DFT results

Compound  Space group  Theory  Remark  Result  measured
BaMnSb2  I4/mmm  PBE0  -  highest spin moment of any atom 4.295 Bohr magnetons  ordered moment 3.95 μB (for Mn, at 4 K, by neutron diffraction, on a single crystal)
RbMgF3  Pm-3m  DFT (LDA)  -  ΔHf -3.5 eV atom⁻¹  -
Co3Rh  P-6m2  DFT (r2SCAN)  doubtful: it includes the strain energy of another functional's geometry  ΔHf 0.0 eV atom⁻¹  -
K2TaNbO6  Fm-3m  DFT (LDA)  -  calculated bandgap 1.8 eV  KTa0.5Nb0.5O3 (alloy): band gap 3.6 eV